formula, symmetry, case, expt., theory, remark, highest-frequency Γ mode without LO–TO splitting [cm⁻¹]
InAs, -, -1% biaxial strain parallel to (001), "unstrained InAs (F-43m): highest zone-centre phonon = 221.8 cm⁻¹ (polycrystal, 295 K, micro-Raman)", revPBE+D3(BJ), doubtful: the smearing may have much effect on the result; without LO-TO splitting, 219
α-quartz GeO2, P3221, +2.4% biaxial strain parallel to (0001), unstrained GeO2 (P3121): highest zone-centre phonon = 960 cm⁻¹ (Raman), DFT (PBE), without LO-TO splitting, 886
GaInS2, P4/mmm, -, -, SevenNet-l3i5 (machine-learned potential), without LO-TO splitting, 240
Zn6S5Te, P3m1, -, -, PET-OMat-S (machine-learned potential), without LO-TO splitting, 328
willemite-II Si3N4, I-43d, -, Si3N4 (P63/m): highest zone-centre phonon = 1047 cm⁻¹ (Raman), DFT (PBEsol), without LO-TO splitting, 921
Cu3Au-type Ir3Sc, -, with the lattice vectors of ScPt3, -, DFT (r2SCAN), without LO-TO splitting, 236
Cd2SeTe, P4/mmm, -, -, DFT (r2SCAN), without LO-TO splitting, 139
B2 AuCd, Pm-3m, -, -, DFT (PBEsol), without LO-TO splitting, 122
PbCuCoFe, F-43m, -, -, MACE-MPA-0 (machine-learned potential), without LO-TO splitting, 166
ZrHfS4, Pmmn, -, -, DFT (LDA), without LO-TO splitting, 381
Al2CuNi, P2/m, -, -, PET-OMat-S (machine-learned potential), without LO-TO splitting, 387
beta-AlLi, Fd-3m, uniaxial strain ε = +2% along [001], -, PET-OMAD-S (machine-learned potential), without LO-TO splitting, 357
GaInAsSb, Pmm2, with the lattice vectors of InGaPSb, -, DFT (PBE), without LO-TO splitting, 245
NbNaS2, P63/mmc, +3% biaxial strain parallel to (10-10), -, DFT (PBE), without LO-TO splitting, 390
HgLiNaTe2, P-4m2, -, -, DFT (PBEsol), without LO-TO splitting, 272
ReAsF, P-6m2, -, -, PBE+D3(BJ), without LO-TO splitting, 349